Computed values

compound  space group  system  lab value  theory  remark  volume [Å³/atom]
monoclinic Al1 La2 Pd4 Pt2  No. 12  -  -  CHGNet 0.3.0 (machine-learned potential)  -  19.4
cubic F6 Rb1 Ru1 Tl1  No. 216  -  -  SevenNet-l3i5 (machine-learned potential)  -  18.9
tetragonal Ag5 W1 Zn4  No. 123  -  -  PBEsol  -  15.3
orthorhombic Nb3 Ni1 W2  No. 47  -  -  r2SCAN  -  16.3
Pd2AgSn  P4/mmm  -  -  MACE-MPA-0 (machine-learned potential)  -  17.5
SrPtGa  P213  -  -  MACE-MPA-0 (machine-learned potential)  -  25.7
tetragonal As1 Nd1 Sc1  No. 139  -  -  r2SCAN  doubtful: the cell isn't fully relaxed  24.4
tetragonal La1 Ni1 O2  No. 123  -  -  mBEEF  doubtful  13.1
Y3CoZn2  P4/mmm  at 1 GPa  -  SevenNet-0 (machine-learned potential)  -  21.2
monoclinic Ga1 O4 Os1  No. 14  +1% biaxial strain in the (100) plane  -  PBEsol  -  10.6
trigonal Ge4 Ni1  No. 152  +1% biaxial strain in the (0001) plane  -  r2SCAN  -  16.9
orthorhombic Ba2 O9 Sn3 Sr1  No. 65  -  -  PBEsol  -  13.8
tetragonal Al1 Fe1 Ga1  No. 107  at 8 GPa  -  r²SCAN+rVV10  -  11.9
tetragonal Co4 Cu1 Ti5  No. 123  -  -  SevenNet-0 (machine-learned potential)  -  13.4
trigonal Nb3 S8 Ti1  No. 164  -1% biaxial strain in the (0001) plane  -  rev-vdW-DF2  -  18.6
tetragonal B1 Mo1  No. 141  at 4 GPa  B1 Mo1 (I41/amd) at ambient pressure: volume = 10.23 Å³/atom (diffraction)  HSE06  -  10.0
tetragonal As1 La1 Pt1  No. 109  -  -  HSE06  -  22.6
tetragonal Hg1 Se1 Te4 Zn4  No. 107  -  -  r²SCAN+rVV10  -  24.8
monoclinic C4 Cl6  No. 12  at 3 GPa  -  r²SCAN+D3(BJ)  -  18.8
rhombohedral Bi1 Fe1 Nb1 O6 Sr1  No. 146  -  -  r2SCAN  -  13.2
monoclinic Ga8 Ge1 O4 Si3  No. 5  -  -  PBEsol  -  16.6
Ca2TaO4  I4/mmm  -  -  MACE-MPA-0 (machine-learned potential)  -  13.8
tetragonal Co1 Ga5 Lu1  No. 123  -  -  PET-OMat-S (machine-learned potential)  -  17.0
BaLaFeSnO6  Pc  -  -  r2SCAN  not the ground state  13.2
cubic Co1 Ta7  No. 229  -  -  PET-OMat-S (machine-learned potential)  -  17.3
orthorhombic Cu2 Se1 Te2 Ti1  No. 36  -1% uniaxial strain along [010]  -  BEEF-vdW  doubtful: the cells may be in different spin or electronic states, so their differences needn't come from the stated change  22.2
tetragonal In1 Ir1 Li2  No. 139  -  In1 Ir1 Li2 (Fm-3m): volume = 17.01 Å³/atom (diffraction)  LDA  -  14.3
tetragonal Bi1 Hf1 Mg1  No. 129  -  -  SG4  -  23.4
Sr2SbTaO6  R-3  at 6 GPa  -  PBEsol  -  13.6
rhombohedral Ca1 Pb2  No. 166  -  -  r2SCAN  -  34.0
tetragonal Ca1 N1 Pb2 Sb1  No. 123  -  -  PET-OMat-S (machine-learned potential)  -  25.4
orthorhombic Ni1 Pt1  No. 59  +2% uniaxial strain along [001]  -  CHGNet 0.3.0 (machine-learned potential)  -  13.4